Crystal	Space group	expt.	Functional	Formation enthalpy [eV atom⁻¹]
CrB-type ZrPd	-	ZrPd (Cm): formation enthalpy = -122.6 kJ/mol (high-temperature mixing calorimetry at 1400 K)	r²SCAN	-0.68
geikielite (magnesium titanate)	R$\bar{3}$	formation enthalpy = -1570 kJ/mol (298 K, Kubaschewski's thermochemical tables)	r²SCAN+rVV10	-3.29
cubic KF (potassium fluoride)	Fm$\bar{3}$m	formation enthalpy = -562.4 kJ/mol (298 K)	vdW-DF2	-3.03
SrCu2O2	I41/amd	-	MS2	-1.36
tetragonal Fe$_2$As (diiron arsenide)	P4/nmm	-	BEEF-vdW	-0.01
monoclinic CaAlSiN$_3$ (CASN)	Cc	-	PBEsol	-1.42
CdCl2-type nickel iodide	-	formation enthalpy = -22.4 kcal/mol (298 K)	OFR2	-0.24
tetragonal ZrSiO$_4$ (zirconium silicate)	I4$_1$/amd	formation enthalpy = -2033.4 kJ/mol (zircon, 298 K)	PBEsol	-3.22
C15 NbCr$_2$	-	formation enthalpy = -0.03006 eV/atom (drop solution calorimetry)	vdW-DF-cx	-0.03
orthorhombic Cs$_2$CuCl$_4$ (cesium tetrachlorocuprate)	Pnma	-	revTPSS	-1.41
orthorhombic HgCdSBr	Cmmm	-	r²SCAN	-0.35
α-indium(I) chloride	-	formation enthalpy = -186.2 kJ/mol (cubic, 298 K)	BEEF-vdW	-1.02